We ran vdW-DF-cx on InP and found that its isotropic shear modulus is 30.8 GPa, its isotropic Young's modulus is 79.9 GPa, its isotropic Poisson's ratio is 0.296, its elastic constant C11 is 91.6 GPa, its elastic constant C12 is 52.2 GPa and its elastic constant C13 is 52.2 GPa. When InP (F-43m) is measured, the shear modulus is 36.5 GPa (zincblende, isotropic polycrystal average), the Young's modulus is 93.8 GPa (zincblende, isotropic polycrystal average), the Poisson's ratio is 0.36, the C11 is 102.2 GPa (zinc blende, 300 K) and the C12 is 57.6 GPa (single crystal, 298 K).
When Ta4AlC3 (space group P63/mmc) is calculated with HSE06+D3, the isotropic shear modulus is 180 GPa, the isotropic Young's modulus is 443 GPa, the isotropic Poisson's ratio is 0.230, the elastic constant C11 is 508 GPa, the elastic constant C12 is 176 GPa and the elastic constant C13 is 167 GPa. Measurements on it find a shear modulus of 132 GPa (β, 413 MAX phase), a Young's modulus of 324 GPa (β, 413 MAX phase) and a Poisson's ratio of 0.23 (β).
When Be3Mn4O12SSi3 (space group P-43n) is calculated with DFT (PBE), the isotropic shear modulus is 44.2 GPa, the isotropic Young's modulus is 117 GPa, the isotropic Poisson's ratio is 0.324, the elastic constant C11 is 157 GPa, the elastic constant C12 is 87.7 GPa and the elastic constant C13 is 87.7 GPa.
We ran AM05 on ceria (CeO2) and found that its isotropic shear modulus is 78.3 GPa, its isotropic Young's modulus is 206 GPa, its isotropic Poisson's ratio is 0.316, its elastic constant C11 is 352 GPa, its elastic constant C12 is 104 GPa and its elastic constant C13 is 104 GPa. When it is measured, the shear modulus is 82.7 GPa (cubic fluorite, ceramic, ultrasonic shear sound speed and XRD density), the Young's modulus is 249 GPa (fluorite, polycrystal, 298 K), the Poisson's ratio is 0.311 (cubic), the C11 is 403 GPa (fluorite, single crystal, 298 K) and the C12 is 105 GPa (Brillouin scattering).
When Ta (space group Im-3m) is calculated with HSE06+D3, the isotropic shear modulus is 81.0 GPa, the isotropic Young's modulus is 217 GPa, the isotropic Poisson's ratio is 0.337, the elastic constant C11 is 308 GPa, the elastic constant C12 is 178 GPa and the elastic constant C13 is 178 GPa. Experimentally, it has a shear modulus of 70 GPa, a Young's modulus of 186 GPa (bulk), a Poisson's ratio of 0.342 (bcc, 298 K), a C11 of 266.32 GPa (bcc) and a C12 of 157.4 GPa (single crystal, 298 K).
We ran r2SCAN+D4 on LaPdBi (space group F-43m) and found that its isotropic shear modulus is 35.7 GPa, its isotropic Young's modulus is 92.9 GPa, its isotropic Poisson's ratio is 0.302, its elastic constant C11 is 138 GPa, its elastic constant C12 is 48.2 GPa and its elastic constant C13 is 48.2 GPa. In the lab, it shows a Young's modulus of 83 GPa (half-Heusler, polycrystal, spark plasma sintered, PEM).
When α-NiS is calculated with r2SCANh, the isotropic shear modulus is 54.2 GPa, the isotropic Young's modulus is 140 GPa, the isotropic Poisson's ratio is 0.291, the elastic constant C11 is 194 GPa, the elastic constant C12 is 77.2 GPa and the elastic constant C13 is 68.6 GPa.
We ran RPBE on MgAgAs-type ErPdSb and found that its isotropic shear modulus is 41.7 GPa, its isotropic Young's modulus is 107 GPa, its isotropic Poisson's ratio is 0.286, its elastic constant C11 is 131 GPa, its elastic constant C12 is 59.5 GPa and its elastic constant C13 is 59.5 GPa. As measured, it has a Young's modulus of 123 GPa (half-Heusler, polycrystal, spark plasma sintered, PEM).
When fluorite EuF2 is calculated with B3LYP, the isotropic shear modulus is 31.6 GPa, the isotropic Young's modulus is 82.0 GPa, the isotropic Poisson's ratio is 0.300, the elastic constant C11 is 117 GPa, the elastic constant C12 is 44.1 GPa and the elastic constant C13 is 44.1 GPa. When EuF2 (Fm-3m) is measured, the shear modulus is 30.79 GPa (fluorite, single crystal, 300 K, Hill average of single-crystal constants, ultrasonic pulse), the Poisson's ratio is 0.294 (fluorite, single crystal, 300 K, Hill average of single-crystal constants, ultrasonic pulse), the C11 is 107.4 GPa (fluorite, single crystal, 300 K, ultrasonic) and the C12 is 43.4 GPa (fluorite, single crystal, 300 K, ultrasonic).
We ran r2SCAN0 on La2O7Zr2 pyrochlore and found that its isotropic shear modulus is 95.7 GPa, its isotropic Young's modulus is 244 GPa, its isotropic Poisson's ratio is 0.273, its elastic constant C11 is 298 GPa, its elastic constant C12 is 120 GPa and its elastic constant C13 is 120 GPa. As measured, it has a shear modulus of 94.2 GPa (pyrochlore, ceramic, 298 K, fully dense value, ultrasonic pulse-echo), a Young's modulus of 236.2 GPa (polycrystal, 95.5% dense, pulse-echo) and a Poisson's ratio of 0.268 (pyrochlore, 298 K, ultrasonic pulse-echo).
We ran HSEsol on fluorite-type Cl2Sr (space group Fm-3m) and found that its isotropic shear modulus is 15.8 GPa, its isotropic Young's modulus is 41.8 GPa, its isotropic Poisson's ratio is 0.321, its elastic constant C11 is 75.6 GPa, its elastic constant C12 is 20.8 GPa and its elastic constant C13 is 20.8 GPa. As measured, Cl2Sr (Fm-3m) has a shear modulus of 14.41 GPa (fluorite, 298 K, Hill average of single-crystal constants, Brillouin scattering elastic constants), a Poisson's ratio of 0.313 (fluorite, single crystal, 300 K, isotropic Hill average from single-crystal elastic constants, ultrasonic pulse), a C11 of 70.2 GPa and a C12 of 17.3 GPa (195 K, ultrasonic pulse echo).
When delta-MoN (space group P6_3mc) is calculated with OFR2, the isotropic shear modulus is 213 GPa, the isotropic Young's modulus is 531 GPa, the isotropic Poisson's ratio is 0.246, the elastic constant C11 is 537 GPa, the elastic constant C12 is 192 GPa and the elastic constant C13 is 245 GPa. Experimentally, it has a shear modulus of 190 GPa (ultrasonic sound velocities).
When F2Pb (space group Fm-3m) is calculated with r2SCAN meta-GGA, the isotropic shear modulus is 24.6 GPa, the isotropic Young's modulus is 66.6 GPa, the elastic constant C12 is 59.0 GPa and the elastic constant C13 is 59.0 GPa. In experiments on it, the shear modulus is 22.43 GPa (fluorite, single crystal, 298 K, Hill average of single-crystal constants, resonance), the Young's modulus is 60.6 GPa (β) and the C12 is 47.2 GPa (cubic, single crystal, 300 K).
When rock-salt VN (space group Fm-3m) is calculated with DFT (PBEsol), the isotropic shear modulus is 171 GPa, the isotropic Young's modulus is 440 GPa, the isotropic Poisson's ratio is 0.288, the elastic constant C11 is 683 GPa, the elastic constant C12 is 178 GPa and the elastic constant C13 is 178 GPa. As measured, it has a shear modulus of 159 GPa (isotropic average) and a Young's modulus of 380 GPa (cubic, 298 K). As measured, VN (Fm-3m) has a Poisson's ratio of 0.256 (film, VRH average of measured elastic constants) and a C12 of 135 GPa (film, line-focus acoustic microscopy). As measured, VN (cubic, Fm-3m) has a C11 of 537 GPa (epitaxial single-crystal film on MgO(001), 2.6 um thick, SAW velocity directional variation).
When cubic SnTe is calculated with AM05, the isotropic shear modulus is 30.5 GPa, the isotropic Young's modulus is 74.6 GPa, the isotropic Poisson's ratio is 0.224, the elastic constant C11 is 132 GPa, the elastic constant C12 is 1.3 GPa and the elastic constant C13 is 1.3 GPa. As measured, SnTe (Fm-3m) has a shear modulus of 20.8 GPa (isotropic average of measured elastic constants), a Young's modulus of 51.2 GPa (ultrasonic pulse echo), a Poisson's ratio of 0.3 (ultrasonic pulse echo), a C11 of 112.5 GPa (298 K) and a C12 of 2.1 GPa (298 K).
When MgO is calculated with BEEF-vdW, the isotropic shear modulus is 118 GPa, the isotropic Young's modulus is 279 GPa, the isotropic Poisson's ratio is 0.185, the elastic constant C11 is 264 GPa, the elastic constant C12 is 89.9 GPa and the elastic constant C13 is 89.9 GPa. In experiments on it, the shear modulus is 130.3 GPa (periclase, 298 K, isotropic average), the Young's modulus is 310 GPa (at room temperature, on a single crystal), the Poisson's ratio is 0.18 (298 K), the C11 is 286 GPa (periclase, single crystal, 298 K) and the C12 is 95.4 GPa (single crystal, 298 K, adiabatic).
We ran HSEsol on antifluorite Be2B (space group Fm-3m) and found that its isotropic shear modulus is 110 GPa, its isotropic Young's modulus is 266 GPa, its isotropic Poisson's ratio is 0.209, its elastic constant C11 is 260 GPa, its elastic constant C12 is 99.0 GPa and its elastic constant C13 is 99.0 GPa. In experiments on Be2B (Fm-3m), the shear modulus is 123 GPa (ceramic, ultrasonic velocity).
When wurtzite SZn is calculated with DFT-LDA, the isotropic shear modulus is 36.7 GPa, the isotropic Young's modulus is 96.5 GPa, the isotropic Poisson's ratio is 0.313, the elastic constant C11 is 138 GPa, the elastic constant C12 is 65.5 GPa and the elastic constant C13 is 51.1 GPa. When it is measured, the shear modulus is 33.3 GPa (single crystal), the Young's modulus is 87.3 GPa (single crystal), the Poisson's ratio is 0.31 (single crystal), the C11 is 124 GPa (wurtzite (2H), single crystal, 298 K), the C12 is 59 GPa (single crystal, ultrasonic) and the C13 is 45 GPa (wurtzite (2H), single crystal, 298 K).
When γ-CuI (space group F-43m) is calculated with vdW-DF-cx, the isotropic shear modulus is 14.6 GPa, the isotropic Young's modulus is 39.5 GPa, the isotropic Poisson's ratio is 0.357, the elastic constant C11 is 56.9 GPa, the elastic constant C12 is 40.4 GPa and the elastic constant C13 is 40.4 GPa. In the lab, it shows a C11 of 45.1 GPa (sphalerite) and a C12 of 30.7 GPa (sphalerite).
We ran LAK on tetragonal zircon BiVO4 (space group I41/amd) and found that its isotropic shear modulus is 36.3 GPa, its isotropic Young's modulus is 99.0 GPa, its isotropic Poisson's ratio is 0.363, its elastic constant C11 is 201 GPa, its elastic constant C12 is 43.0 GPa and its elastic constant C13 is 88.7 GPa.
We ran HSEsol on Bi2Ga4O9 (space group Pbam) and found that its isotropic shear modulus is 59.7 GPa, its isotropic Young's modulus is 151 GPa, its isotropic Poisson's ratio is 0.265, its elastic constant C11 is 148 GPa, its elastic constant C12 is 78.7 GPa and its elastic constant C13 is 62.5 GPa.
We ran DFT (PBE) on natalyite (NaO6Si2V) and found that its isotropic shear modulus is 65.9 GPa, its isotropic Young's modulus is 165 GPa, its isotropic Poisson's ratio is 0.253, its elastic constant C11 is 204 GPa, its elastic constant C12 is 84.9 GPa and its elastic constant C13 is 49.8 GPa.
When alpha-WB (space group I41/amd) is calculated with HSE06+D3, the isotropic shear modulus is 255 GPa, the isotropic Young's modulus is 629 GPa, the isotropic Poisson's ratio is 0.236, the elastic constant C11 is 670 GPa, the elastic constant C12 is 259 GPa and the elastic constant C13 is 256 GPa. Experimentally, WB (β, orthorhombic Bf CrB-type, Cmcm) has a Young's modulus of 608 GPa.
When rocksalt CaSe (space group Fm-3m) is calculated with PBE+D3, the isotropic shear modulus is 35.8 GPa, the isotropic Young's modulus is 87.6 GPa, the isotropic Poisson's ratio is 0.223, the elastic constant C11 is 124 GPa, the elastic constant C12 is 17.2 GPa and the elastic constant C13 is 17.2 GPa.
When rocksalt SeYb is calculated with r2SCAN0, the isotropic shear modulus is 39.4 GPa, the isotropic Young's modulus is 94.8 GPa, the isotropic Poisson's ratio is 0.203, the elastic constant C11 is 129 GPa, the elastic constant C12 is 15.0 GPa and the elastic constant C13 is 15.0 GPa.
We ran vdW-DF3-opt2 on F3MnNa (space group Pnma) and found that its isotropic shear modulus is 26.3 GPa, its isotropic Young's modulus is 69.6 GPa, its isotropic Poisson's ratio is 0.322, its elastic constant C11 is 119 GPa, its elastic constant C12 is 45.4 GPa and its elastic constant C13 is 54.0 GPa.
When wurtzite GaN (space group P63mc) is calculated with PBE+D3, the isotropic shear modulus is 105 GPa, the isotropic Young's modulus is 264 GPa, the isotropic Poisson's ratio is 0.257, the elastic constant C11 is 334 GPa, the elastic constant C12 is 122 GPa and the elastic constant C13 is 87.0 GPa. In the lab, GaN (P63mc) shows a shear modulus of 123 GPa (isotropic average of measured elastic constants), a Young's modulus of 290 GPa, a Poisson's ratio of 0.255 (isotropic average of measured elastic constants), a C11 of 390 GPa (wurtzite), a C12 of 145 GPa (wurtzite, single crystal, bulk) and a C13 of 106 GPa (wurtzite, single crystal, bulk).
We ran r2SCAN meta-GGA on CeS (space group Fm-3m) and found that its isotropic shear modulus is 44.9 GPa, its isotropic Young's modulus is 112 GPa, its isotropic Poisson's ratio is 0.251, its elastic constant C11 is 196 GPa, its elastic constant C12 is 14.6 GPa and its elastic constant C13 is 14.6 GPa.
When AlCNb2 MAX phase is calculated with DFT (PBE), the isotropic shear modulus is 115 GPa, the isotropic Young's modulus is 284 GPa, the isotropic Poisson's ratio is 0.228, the elastic constant C11 is 313 GPa, the elastic constant C12 is 90.7 GPa and the elastic constant C13 is 117 GPa. In experiments on AlCNb2 (P63/mmc), the shear modulus is 117 GPa, the Young's modulus is 294 GPa (polycrystal) and the Poisson's ratio is 0.21 (polycrystal, ultrasonic speeds of sound).
We ran BLYP on chalcopyrite-type GeP2Zn and found that its isotropic shear modulus is 46.2 GPa, its isotropic Young's modulus is 111 GPa, its isotropic Poisson's ratio is 0.201, its elastic constant C11 is 106 GPa, its elastic constant C12 is 39.0 GPa and its elastic constant C13 is 40.3 GPa.
When forsterite (Mg2SiO4) (space group Pnma) is calculated with vdW-DF-cx, the isotropic shear modulus is 77.6 GPa, the isotropic Young's modulus is 192 GPa, the isotropic Poisson's ratio is 0.236, the elastic constant C11 is 188 GPa, the elastic constant C12 is 67.0 GPa and the elastic constant C13 is 63.1 GPa. When it is measured, the shear modulus is 81.3 GPa (olivine, 300 K), the Young's modulus is 198 GPa (296 K, from the bulk modulus and Poisson's ratio measured by Chung) and the Poisson's ratio is 0.247 (forsterite, polycrystal, 298 K, nonporous synthetic aggregate).
When cubic GeMg2 is calculated with DFT-LDA, the isotropic shear modulus is 47.6 GPa, the isotropic Young's modulus is 111 GPa, the isotropic Poisson's ratio is 0.171, the elastic constant C11 is 120 GPa, the elastic constant C12 is 24.6 GPa and the elastic constant C13 is 24.6 GPa. In the lab, it shows a shear modulus of 46.8 GPa (Voigt average from measured stiffnesses), a C11 of 117.9 GPa (sound velocities) and a C12 of 23 GPa (sound velocities).